Simulation summary

PBEsol gives a 2D sheet of MnFeBr$_4$ (uniaxial ΔL/L$_0$ = +1% along the in-plane direction orthogonal to a shortest lattice vector) a transverse strain in the plane of -0.247 %.

PET-OMat-S (machine-learned potential) gives Ga7AlP8 (P-4m2) (remark: without LO-TO splitting) a highest zone-center phonon of 451 cm⁻¹.

PBEsol predicts that Co2Ni2SiGe (P3m1) has a density of states within about 0.2 eV of the Fermi level of 0.759 states/eV per atom, a spin polarisation near the Fermi level of -7.24 % and a largest spin moment on one atom of 0.107 μB.

HSE06@PBE gives MgZnO$_2$ (Pmc2$_1$) (+1.6% strain along [100], no Poisson relaxation) a calculated band gap of 3.8 eV. Experiment gives Mg0.5Zn0.5O (alloy) a band gap of 4.5 eV (film, metastable solid solution).

WC predicts that LaLuO$_3$ (P3m1) (remark: doubtful) has a hole mass (harmonic mean over directions) of 1.149 m_e.

HSE06@PBE predicts that BN (Fmm2) (-1.2% equibiaxial strain in (010)) has a calculated smallest direct gap of 5.998 eV. As measured, BN (hexagonal (layered), P63/mmc) has a smallest direct gap of 6.42 eV (film, 300 K, photocurrent excitation spectroscopy).

PBE predicts that ZnTe (F-43m) (+1% biaxial strain in the (001) plane) (remark: without LO-TO splitting) has a highest zone-center phonon of 165 cm⁻¹. When unstrained ZnTe (zinc blende, F-43m) is measured, the highest zone-centre phonon is 177 cm⁻¹ (single crystal, 300 K, off-resonance Raman).

PBE gives a 2D sheet of PbO (biaxial strain ε$_∥$ = +1%) a mean distance to the nearest neighbour of 2.353 Å, a height between the outermost atoms of 2.366 Å, a shortest distance from O to its first shell of neighbours of 2.353 Å and a longest distance from O to its first shell of neighbours of 2.353 Å.

PET-OMat-S (machine-learned potential) predicts that WMo$_3$ (P$\bar{1}$) has a shear modulus (Hill average) of 120.8 GPa, a Young's modulus (Hill average) of 313.7 GPa, a highest zone-centre vibration of the computed cell of 254.9 cm⁻¹ and an energy relative to the P2/m order of -0.559 meV/atom.

PBEsol predicts that PdNi$_6$Cu$_2$Sn$_3$ (P$\bar{3}$m1) (-4.5% equibiaxial strain in (0001)) has a density of states within about 0.4 eV of the Fermi level of 0.525 states/eV per atom, an energy relative to the unstrained cell of 61.09 meV/atom and a mean in-plane stress, positive in tension of -17.10 GPa.

r2SCAN predicts that Co$_2$Pd (Immm) (+3% equibiaxial strain in (001)) has a density of states within about 0.2 eV of the Fermi level of 0.939 states/eV per atom, a mean Fermi velocity of 3.197 10⁵ m/s, a spin polarisation near the Fermi level of -73.78 % and a largest spin moment on one atom of 2.042 μB.

PBE gives WMoN$_2$ (Cm) a formation energy of -0.3 eV per atom.

r2SCAN gives Li$_3$N (P6/mmm) (+1% strain along [0001], no Poisson relaxation) an energy relative to the unstrained cell of 0.420 meV/atom and a uniaxial stress, positive in tension of 1.458 GPa.

PBEsol gives EuBi$_3$ (P4/mmm) (+1.5% biaxial strain parallel to (001), zero out-of-plane strain) a calculated band gap of 0.0 eV.

SevenNet-l3i5 (machine-learned potential) gives KMgH$_3$ (Pm$\bar{3}$m) (remark: without LO-TO splitting) a highest zone-center phonon of 899 cm⁻¹.

r2SCAN predicts that CrSi2 (P6422) (+2.4% uniaxial strain along [0001]) (remark: without LO-TO splitting) has a highest zone-center phonon of 476 cm⁻¹. As measured, unstrained CrSi2 (P6422) has a highest zone-centre phonon of 456 cm⁻¹ (single crystal, 295 K, circularly polarised Raman).

SevenNet-l3i5+D3(BJ) (machine-learned potential) gives BiTaO$_4$ (Cmc2$_1$) (+1.5% strain along [100], no Poisson relaxation) an energy relative to the unstrained cell of 3.633 meV/atom and a uniaxial stress, positive in tension of 5.478 GPa.

PBE predicts that CoRhNiAl3 (P3m1) has a calculated band gap of 0.0 eV.

LDA gives AlB$_3$As$_4$ (P$\bar{4}$3m) a volume of 15 Å³ per atom.

RPBE predicts that TaWMo$_2$ (P2/m) has a density of states within about 0.2 eV of the Fermi level of 0.419 states/eV per atom, a mean Fermi velocity of 7.239 10⁵ m/s, a shear modulus (Hill average) of 110.6 GPa, a Young's modulus (Hill average) of 289.4 GPa, a Poisson's ratio (Hill average) of 0.309 and a longitudinal speed of sound in a polycrystal of 5.374 km/s.

PBEsol predicts that W$_2$MoO$_9$ (Cmmm) (+2% equibiaxial strain in (001)) has a volume of 16 Å³ per atom.

PET-OMat-S (machine-learned potential) gives NiCu$_2$Ru (P4/mmm) an elastic constant C44 of 96.46 GPa, a Poisson's ratio (Hill average) of 0.356, a longitudinal speed of sound in a polycrystal of 4.922 km/s, a transverse speed of sound in a polycrystal of 2.326 km/s and an elastic Debye temperature of 338.3 K.

r2SCAN+D3(BJ) gives BiSbSe$_3$ (C2/m) (remark: doubtful: it includes the strain energy of another functional's geometry) a formation energy of -0.3 eV per atom.

PET-OMAD-S+D3(BJ) (machine-learned potential) predicts that HfZrSe4 (P-3m1) (+2% biaxial strain in the (0001) plane) has a volume of 23 Å³ per atom.